Compound & Symmetry & System & Theory & Remark & Result & observed \\
\hline
CuAlC$_{2}$O$_{6}$ & No. 148 & - & MACE-MPA-0 (machine-learned potential) & - & lowest optical phonon at the zone centre (negative if imaginary) 86.65 cm⁻¹ & - \\
NiB & Pnma & - & LDA (VWN) & - & density of states within about 0.2 eV of the Fermi level 0.396 states/eV per atom & - \\
ordered Ta$_{0.6}$Nb$_{0.4}$Ru & No. 123 & biaxially strained by -1% in the (110) plane & PBEsol & - & strain normal to the (110) plane 1.252 % & - \\
elemental manganese & No. 225 & - & PET-OMat-S (machine-learned potential) & - & bulk modulus 75 GPa & Mn (cubic, I-43m): bulk modulus 125 GPa (293 K, adiabatic) \\
AgCu5Sn2 & Amm2 & - & PBEsol & - & formation energy 0.0 eV/atom & - \\
GeGa2Te4 & I-4m2 & - & SevenNet-0 (machine-learned potential) & without LO-TO splitting & highest zone-center phonon 144 cm-1 & - \\
NbSeTe & P3m1 & +1.5% biaxial strain in the (0001) plane & PBE+D3(BJ) & doubtful & density of states within about 0.4 eV of the Fermi level 0.754 states/eV per atom & - \\
ordered W$_{0.25}$Mo$_{0.75}$Te$_{2}$ & No. 44 & - & rev-vdW-DF2 & - & volume 25 Å³/atom & - \\
Sr$_{2}$ScTaO$_{6}$ & No. 25 & - & MACE-MPA-0 (machine-learned potential) & - & volume 14 Å³/atom & - \\
YHo$_{3}$N$_{4}$ & No. 221 & - & SevenNet-l3i5 (machine-learned potential) & - & formation energy -1.8 eV/atom & - \\
La$_{3}$TiAl$_{2}$O$_{9}$ & No. 65 & - & LAK & - & density of states within about 0.4 eV of the Fermi level 0.168 states/eV per atom; spin polarisation near the Fermi level 64.59 %; largest spin moment on one atom 0.715 μB & - \\
delta′-niobium(III) nitride & No. 194 & - & PBE & - & volume 11 Å³/atom & volume 10.55 Å³/atom (diffraction) \\
AlGaHfMoO$_{8}$ & No. 8 & biaxially strained by +1.2% in the (010) plane & vdW-DF-C09 & doubtful & hole mass (harmonic mean over directions) 5.491 m_e & - \\
SiZrO$_{4}$ & No. 119 & - & PET-OMat-S (machine-learned potential) & - & volume 12 Å³/atom & SiZrO4 (I41/amd): volume 10.95 Å³/atom (diffraction) \\
CaIn$_{2}$Si$_{2}$ & No. 99 & - & MACE-MPA-0 (machine-learned potential) & - & volume 28 Å³/atom & - \\
W4SSe7 & Cm & -1.5% uniaxial strain along [100] & LDA & - & volume 19 Å³/atom & - \\
Cs$_{4}$InNbBr$_{12}$ & No. 166 & - & PBE & - & volume 40 Å³/atom & - \\
Mg2MoN2Br & P-6m2 & - & rSCAN & - & calculated band gap 0.0 eV & - \\
YGaAlN$_{3}$ & No. 38 & - & PBEsol & - & volume 11 Å³/atom & - \\
CdAs & Pbca & - & PBE & - & lattice constant a 6.106 Å; lattice constant b 7.939 Å; lattice constant c 8.170 Å; density 6.284 g/cm³; mean distance to the nearest neighbour 2.577 Å; shortest distance from Cd to another atom 2.677 Å & a = 5.993, b = 7.819, c = 8.011 Å (powder, X-ray diffraction, on the paper's own axes), density 6.63 g/cm³ (orthorhombic) \\
GaScBN$_{3}$ & No. 156 & in the unit cell of GaAlBN$_{3}$ & PBE0 & - & calculated smallest direct gap 4.486 eV & - \\
ScAl$_{3}$O$_{6}$ & No. 164 & - & MACE-MPA-0 (machine-learned potential) & - & bulk modulus 196 GPa & - \\
PtPd2NiSi4 & Pm & - & PBEsol & doubtful: the k-mesh, or the interpolation on it, may be too coarse & density of states within about 0.2 eV of the Fermi level 0.282 states/eV per atom & - \\
WZrS$_{4}$ & No. 164 & - & PBE+D3(BJ) & without LO-TO splitting & highest zone-center phonon 410 cm-1 & - \\